* CdAg2SiS4 (I-42m): HSE06 volume 22.5 Å³/atom
* chalcopyrite InAgS2, +2% uniaxial strain parallel to [100]: HISS volume 24.6 Å³/atom; vs experiment: unstrained InAgS2 (I-42d): volume 24.16 Å³/atom (diffraction)
* strontium gold phosphide (Sr2AuP) (R-3m): PBEsol theoretical band gap 0.32 eV
* AgCuAl2 (Cmme), on the lattice of IrCuAl2: HSE06 theoretical band gap 0.00 eV
* Tl2HSeBr (P2_1/m), under biaxial strain of -1.2% in the (001) plane: r2SCAN (remark: without LO-TO splitting) top optical phonon 2343 cm-1
* Sn2STe (Pmn2_1): LDA volume 26.4 Å³/atom
* mercury arsenide (HgAs2) (Pna2_1): r2SCAN (remark: doubtful) mean electronic relative permittivity 14.96, long-wavelength refractive index (mean over directions) 3.868
* lanthanum ruthenium aluminum boride (LaRu2Al2B) (P4/mmm): BEEF-vdW density of states within about 0.2 eV of the Fermi level 0.366 states/eV per atom
* YAlO3 (R-3c), +1.2% biaxial strain in the (0001) plane: B3PW91 theoretical band gap 6.93 eV
* strontium gold antimonide (Sr2AuSb) (I4/mmm): SOGGA volume 29.0 Å³/atom
* Cu2InGaTe4 (I-42m): N12 volume 28.5 Å³/atom
* indium gallium aluminum nitride (InGaAl2N4) (I-42m), under biaxial strain of -1.2% in the (001) plane: HSE06 theoretical smallest direct gap 3.174 eV
* Co-Ni-Cu compound Co2Ni3Cu (P4/mmm): HSE06 density of states within about 0.4 eV of the Fermi level 0.479 states/eV per atom, spin polarisation near the Fermi level -56.52 %, largest spin moment on one atom 2.171 μB
* Ta2SiB (P63/mmc): HISS+SOC theoretical band gap 0.00 eV
* Al3N2P (Imm2), under biaxial strain of -1.6% in the (001) plane: PBEsol lowest optical phonon at the zone centre (negative if imaginary) 170.7 cm⁻¹
* Ta-Au compound TaAu3 (P4/mmm): r2SCAN volume 17.4 Å³/atom